delafossite CuInO2 (space group R-3m), +3% shear strain between [1-100] and [11-20] by HLE16 (remark: doubtful) => directional harmonic mean hole mass ⟨1/mh*⟩⁻¹ 3.290 m0
tetragonal magnesium mercury zinc telluride (MgHg₂ZnTe₄) (space group P4̄m2), +1% uniaxial strain along [001], other dimensions held by DD-RSH-CAM => calculated VBM–CBM gap 1.26 eV
tetragonal Fe-Ni-Pd-Cu compound FeNi₂Pd₂Cu₃ (space group P4mm) by PET-OMat-S (machine-learned potential) => second-order elastic constant C44 101.8 GPa, ν_VRH 0.348, isotropic aggregate VP 4.904 km s⁻¹, transverse acoustic velocity vT in polycrystalline form 2.367 km s⁻¹, θD from the mean sound velocity 341.3 K
tetragonal TeO₂ (space group P4₂/mbc) by r2SCAN+D3(BJ) => volume per atom 16.0 Å^3/atom [experiment: TeO2 (P41212): volume 14.66 Å³/atom (diffraction)]
monoclinic lead mercury zinc selenide (Pb₂HgZnSe₄) (space group Pm) by GLLB-SC => calculated VBM–CBM gap 1.85 eV
Sr3Ga (space group P4/mmm) by LDA (remark: without LO-TO splitting) => top zone-centre optical mode 126 cm-1
Cd3HgSe2Te2 (space group Amm2) by PET-OMat-S (machine-learned potential) => lowest zone-centre optic mode frequency (negative when imaginary) 20.38 cm-1
CaAu5Pb2 (space group Immm) by OFR2 (remark: doubtful: it includes the strain energy of another functional's geometry) => formation energy -0.27 eV/atom
orthorhombic Ta-Mo-Au-Al compound TaMoAuAl₅ (space group Pmm2), +1% biaxial strain in the (100) plane by CHGNet 0.3.0 (machine-learned potential) (remark: doubtful: it relaxed to a cell whose proportions differ from the given one's by over 8%) => volume per atom 15.9 Å^3/atom
hexagonal iron magnesium germanide (FeMg₆Ge₂) (space group P6̄2m) by PBEsol => formation energy -0.02 eV/atom
orthorhombic LaTiO₃ (space group Pnma), -0.8% uniaxial strain along [001] by PET-OMAD-S (machine-learned potential) => total energy per atom referenced to zero strain 0.338 meV/atom, uniaxial stress σ (positive in tension) -1.135 GPa
orthorhombic In₂S₂Te (space group Immm) by SevenNet-l3i5 (machine-learned potential) => formation energy -0.41 eV/atom
tetragonal Ca₂CrO₃I (space group P4/nmm) by LDA => total magnetic moment per atom 0.43 μ_B/atom
monoclinic Bi₂Sb₂Se₃Te₃ (space group Pm) by HSE06 => calculated VBM–CBM gap 0.00 eV
hexagonal Hf-Rh-Pb compound Hf₆RhPb₂ (space group P6̄2m), -1% uniaxial strain along [0001] by PBEsol => N(E) within ~0.2 eV of EF 0.796 states/eV per atom, uniaxial stress σ (positive in tension) -0.965 GPa
tetragonal Pd-Cu-Sn compound Pd₂CuSn (space group P4/mmm) by r2SCAN+rVV10 => N(E) within ~0.2 eV of EF 0.373 states/eV per atom, average electron speed at the Fermi level 7.245 10⁵ m/s